[r2SCAN+rVV10] trigonal HgTe(11-22) in P3221: surface energy = 0.38 J/m2
[r²SCAN] tetragonal LiZnGa3As4 in P-42m: volume = 20.9 Å³/atom
[r2SCAN+rVV10] cubic Ba4TiBi4(211) in P-43n: surface energy = 0.74 J/m2
[r2SCAN+rVV10] orthorhombic K2CdO2(100) in Pbcn: ionization energy = 3.02 eV
[r²SCAN] Ba2Pt3O8 in C2/m, (110) surface: surface energy = 0.88 J/m2
[r2SCAN+rVV10] cubic Sr2In2S3 in I213: density = 4.45 g/cm³, energy above competing phases = 146 meV/atom, cohesive energy = 4.11 eV/atom
[r²SCAN] monoclinic CrAl2C2(31-1) in C2: surface energy = 1.58 J/m2
[r2SCAN+rVV10] tetragonal SrAgAuSnS4 in I-4: net magnetic moment = 0.00 μB/atom
[r²SCAN] monoclinic Zn4Mo4O15(O2) in Cm: net magnetic moment = 0.00 μB/atom
[r2SCAN, against HSE06's band edges] orthorhombic PrErO3 in Pnma, hydrogen interstitial (H(i)) (remark: 4f levels left out): defect's donor level, below the conduction-band bottom = 2.57 eV, defect's acceptor level, above the valence-band top = 3.72 eV, defect's deepest level, from the nearer band edge = 2.57 eV, formation energy of interstitial H⁺ at the valence-band top, from H2 gas = -1.88 eV
[HSE] Sc2AlSiSe4 in P-3m1: volume = 25.8 Å³/atom
[r²SCAN] orthorhombic CrNi14Si in Pmmm (remark: the magnetic order is undecided): largest atomic moment = 2.57 μB, magnetisation = 0.78 T, size of the spin polarisation at Fermi level = 36 %, lead of parallel spins over the best other order = 4 meV per magnetic atom
[r²SCAN] triclinic ScPaHf23Si7O64 in P1, without spin polarization: volume = 10.7 Å³/atom
[r²SCAN] Heusler Ru2NbAl: volume = 14.6 Å³/atom; vs experiment: volume 14.43 Å³/atom (diffraction)
[r2SCAN+rVV10] orthorhombic TiVO4 in Pmm2: calculated band gap = 0.00 eV
[r²SCAN] cubic W3NiGa2C(111) in Fd-3m, slab: large: adsorption energy of N by r2SCAN = -1.41 eV, adsorption energy of O by r2SCAN = -1.42 eV, adsorption energy of N less that of O by r2SCAN = 0.01 eV
[HSE] monoclinic Y2CoMnO6 in Cm: calculated band gap = 2.40 eV
[r2SCAN+rVV10] orthorhombic Na3VSe4 in Pnma: formation energy = -1.06 eV/atom
[r2SCAN+rVV10] rhombohedral ZnAlSbTe in R3m: formation energy = -0.38 eV/atom
[r2SCAN+rVV10] orthorhombic Ac2IrN3(001) in Immm, another termination: surface energy = 1.42 J/m2
[HISS] monoclinic ordered Mg0.8Cd0.2O in C2/m: calculated band gap by HISS = 5.50 eV, calculated excess of the least direct gap over the band gap by HISS = 0.51 eV
[r²SCAN] rhombohedral Sc5Ta2C6Br in R-3m: volume = 13.2 Å³/atom
[r²SCAN] rhombohedral MgHfAs2(10-17) in R-3m: work function = 4.15 eV
[r2SCAN+U] ZnV2O4 in I41/a: shear modulus = 72 GPa, Young's modulus = 191 GPa
[r²SCAN] rhombohedral Mg3NiTi4O12(01-12) in R-3: ionization energy = 6.58 eV
[r2SCAN+rVV10] SnAs2 in Pa-3: density = 6.23 g/cm³, energy above competing phases = 24 meV/atom, cohesive energy = 3.23 eV/atom, states at Fermi level = 0.29 per eV per atom
[r2SCAN+rVV10] tetragonal LaI2Cl in I4/m: bulk modulus = 25 GPa
[r²SCAN] orthorhombic CdZnSeS in P222: net magnetic moment = 0.00 μB/atom
[r2SCAN+rVV10] tetragonal ZrSe in I41md: formation energy = -1.57 eV/atom
[r²SCAN] monoclinic Ni2Fe3Te4 in C2/m: volume = 19.5 Å³/atom
[r²SCAN] hexagonal Zr4PbO2 in P63/mmc: calculated band gap = 0.00 eV
[r²SCAN] CoTi2S4 in P-3m1: bulk modulus = 70 GPa